We ran DFT-PBEsol on CaYPd4Si2P2 (P4mm) (1 + 1 superlattice) and found that its volume is 16.4 Å3/atom.

We ran DFT (r2SCAN) on Rb2ZrI3Br3 (R3m) (1 + 1 superlattice) and found that its volume is 40.1 Å3/atom.

When W2CoIr intermetallic (Pmma, orthorhombic) (1/1 superlattice) is calculated with DFT-PBEsol, the volume is 13.8 Å3/atom.

In the lab, In (I4/mmm) shows a volume of 26.14 Å³/atom (diffraction). We ran DFT (LDA) on hcp In (P63/mmc) and found that its volume is 24.6 Å3/atom.

We ran GAM on Pd5Pt5Ru2 intermetallic (Pmmm, orthorhombic) (1/1 superlattice) and found that its volume is 15.5 Å3/atom.

When Ga2SnBi2 (I4/mmm) is calculated with PBEsol+D3, the volume is 24.8 Å3/atom.

We ran DFT (r2SCAN) on Mo2SiP (P2_1/c, monoclinic) (2/2 superlattice) and found that its volume is 14.7 Å3/atom.

When titanium niobium silicide (Ti3Nb3Si2) (Pmm2, orthorhombic) (1/1 superlattice) is calculated with TPSS, the volume is 16.0 Å3/atom.

When CsKCAs2 (Cm) (3 + 3 superlattice) is calculated with DFT (r2SCAN), the volume is 36.5 Å3/atom.

We ran DFT (r2SCAN) on Mg4NiPdAl2 intermetallic (P-6m2, hexagonal) (1/1 superlattice) and found that its volume is 17.3 Å3/atom.

When W3Sn intermetallic (Pm-3n, cubic) is calculated with DFT (r2SCAN), the volume is 16.8 Å3/atom.

When NbVSe4 (R3m) (2 + 2 superlattice) is calculated with rev-vdW-DF2, the volume is 20.6 Å3/atom.

When BaMg2AuZn intermetallic (I4mm, tetragonal) is calculated with DFT-PBEsol, the volume is 24.7 Å3/atom.

Measurements on BP (F-43m) find a volume of 11.68 Å³/atom (diffraction). We ran DFT (LDA) on zinc-blende BP (F-43m) and found that its volume is 11.4 Å3/atom.

We ran PET-OMAD-S (machine-learned potential) on Nb6GaPt intermetallic (Pm-3, cubic) and found that its volume is 16.9 Å3/atom.

We ran DFT-PBEsol on CrIrNi intermetallic (P2_1/m, monoclinic) and found that its volume is 11.9 Å3/atom.